DFT results

CdZnGa₃As₃S₂ [Pmn2₁] was studied in r²SCAN, where its magnetic moment per atom equals 0.00 μ_B/atom.
C15 Laves phase BaPd₂ [Fd-3m] was studied in r2SCAN, for the best-conducting or the mean polarisation (remark: above a zero of ε1 at 0.33 eV that is too damped to count), where its lowest plasmon resonance energy (max-conductivity or avg. polarization) equals 8.06 eV.
Within r²SCAN, LiPdAg₆ [Fm-3m] (spin-orbit: if heavy) is found to have a ρ(300 K) for 8 nm × 8 nm wire (r2SCAN, SOC-corrected where applicable) of 23.0 micro-ohm cm.
Within r²SCAN, Zn₃GaAl₄ [R-3m] is found to have a bulk modulus B_0 of 87 GPa.
Within r²SCAN, Cs₄Mg₃F₁₀ [Cmce] is found to have a volume per atom of 17.9 Å3/atom. When it is measured, the volume is 17.97 Å³/atom (293 K, diffraction).
MgV₂N₃ [P6₃/mcm] (double counting: following, bands: r2scan, kelvin: 600, wavelength: 5000) was studied in r2SCAN+DMFT at 600 K with no U on the anions, paramagnetic, from the conductivity under 0.5 eV, where its DMFT plasma energy from the partial conductivity sum rule with a cutoff of 0.5 eV equals 2.46 eV.
Within r²SCAN, Ca₃GeN₃ [R-3] is found to have a G-modulus of 56 GPa and a tensile modulus of 137 GPa.
Ba₂SrRuH₆O [P4/mbm] was studied in r2SCANh, where its computed minimum vertical gap between the valence and conduction bands equals 3.65 eV, its density ρ equals 5.26 g/cm^3 and its energy above the convex hull of competing phases equals 91 meV atom⁻¹.